formula & space group & measured & theory & E$_{g}$ (QSGW with vertex corrections) [eV] & E$_{g}$^dir (QSGW + vertex) [eV] \\
\hline
CdInSbTe & R3m & - & QSGW with the vertex & 0.90 & 0.90 \\
barium triselenide & P$\bar{4}$2$_{1}$m & band gap = 1.6 eV (powder, optical absorption edge), smallest direct gap = 1.7 eV (powder, optical absorption edge) & QSGW with the vertex & 2.43 & 2.53 \\
FeSi-type ruthenium monosilicide & P2$_{1}$3 & band gap = 0.31 eV (activated resistivity) & QSGW with the vertex & 0.36 & 0.48 \\
Cd2ZnTe2Se & P3m1 & - & QSGW with the vertex & 1.67 & 1.67 \\